DFT results

HSE gives Pb3TiO5 in P21, #4 an ε_inf of 4.77, an index of refraction (n) of 2.18, an optical birefringence of 0.088, a below-gap reflectance of 0.138 and an electronic dipole polarizability of 21.6 Å³ per formula unit.
r²SCAN predicts that monocalcium aluminate in P21, #4 has an ε_inf of 2.77, an ionic permittivity of 5.97, an index of refraction (n) of 1.67, an optical birefringence of 0.014, a below-gap reflectance of 0.062 and an electronic dipole polarizability of 7.92 Å³ per formula unit. Measurements on CaAl2O4 (P21/c) find a refractive index of 1.643 (at 589 nm, single value) and a size of the birefringence of 0.02 (single crystal, at 589 nm).
HSE predicts that Ag4AlF7 in C2/m has an ε_inf of 2.71, an index of refraction (n) of 1.65, an optical birefringence of 0.048, a below-gap reflectance of 0.060 and an electronic dipole polarizability of 14.5 Å³ per formula unit.
HSE gives Ca2Bi in I4/mmm an ε_inf of 11.9, an index of refraction (n) of 3.46, an optical birefringence of 0.064, a below-gap reflectance of 0.304 and an electronic dipole polarizability of 18.3 Å³ per formula unit.
HSE gives Ba7Sc6Al2O19 in P63/mmc, #194 an ε_inf of 3.70, an index of refraction (n) of 1.92, an optical birefringence of 0.007, a below-gap reflectance of 0.100 and an electronic dipole polarizability of 58.1 Å³ per formula unit.
r2SCAN+U and HSE06 gives PdVO4 in I41md, #109 an ε_inf of 9.54, an ionic permittivity of 21.4, an index of refraction (n) of 3.09, an optical birefringence of 0.238, a below-gap reflectance of 0.261 and an electronic dipole polarizability of 10.8 Å³ per formula unit.
HSE predicts that SrLa3Ni2O8 in Amm2, #38 has an ε_inf of 5.97, an index of refraction (n) of 2.44, an optical birefringence of 0.385, a below-gap reflectance of 0.176 and an electronic dipole polarizability of 27.6 Å³ per formula unit.
r2SCAN and r2SCAN+rVV10 predicts that Sr4P2Te in Fd-3m, #227 has an ε_inf of 4.74, an ionic permittivity of 3.79, an index of refraction (n) of 2.18, an optical birefringence of 0.000, a below-gap reflectance of 0.137 and an electronic dipole polarizability of 36.4 Å³ per formula unit.
r²SCAN predicts that CBTS in C2, #5 has an ε_inf of 6.50, an ionic permittivity of 3.90, an index of refraction (n) of 2.55, an optical birefringence of 0.533, a below-gap reflectance of 0.191 and an electronic dipole polarizability of 29.9 Å³ per formula unit. Experimentally, BaCu2SnS4 (trigonal P31) has an electronic permittivity of 4.8 (film, spectroscopic ellipsometry).
HSE gives MgGa4O7 in C2/c, #15 an ε_inf of 3.07, an index of refraction (n) of 1.75, an optical birefringence of 0.047, a below-gap reflectance of 0.075 and an electronic dipole polarizability of 14.3 Å³ per formula unit.
HSE gives Pb5S2I6 in C2/m, #12 an ε_inf of 6.80, an index of refraction (n) of 2.61, an optical birefringence of 0.186, a below-gap reflectance of 0.199 and an electronic dipole polarizability of 73.1 Å³ per formula unit.
r2SCAN and r2SCAN+rVV10 gives AgZn2InTe4 in I-42m, #121 an ε_inf of 8.69, an ionic permittivity of 2.51, an index of refraction (n) of 2.95, an optical birefringence of 0.015, a below-gap reflectance of 0.244 and an electronic dipole polarizability of 42.1 Å³ per formula unit.
HSE predicts that BiMg2O2(PO4) in Cmcm, #63 has an ε_inf of 3.20, an index of refraction (n) of 1.79, an optical birefringence of 0.129, a below-gap reflectance of 0.080 and an electronic dipole polarizability of 12.4 Å³ per formula unit.
HSE gives FeV(PO4)2F2 in P-1, #2 an ε_inf of 4.06, an index of refraction (n) of 2.02, an optical birefringence of 0.403, a below-gap reflectance of 0.113 and an electronic dipole polarizability of 20.1 Å³ per formula unit.
HSE gives TlCu2TaS4 in Ama2 an ε_inf of 5.52, an index of refraction (n) of 2.35, an optical birefringence of 0.113, a below-gap reflectance of 0.162 and an electronic dipole polarizability of 27.0 Å³ per formula unit.
r2SCAN+U and HSE06 gives CaMn2O2(PO4)2 in Fddd, #70 an ε_inf of 5.15, an ionic permittivity of 17.9, an index of refraction (n) of 2.27, an optical birefringence of 0.543, a below-gap reflectance of 0.151 and an electronic dipole polarizability of 21.9 Å³ per formula unit.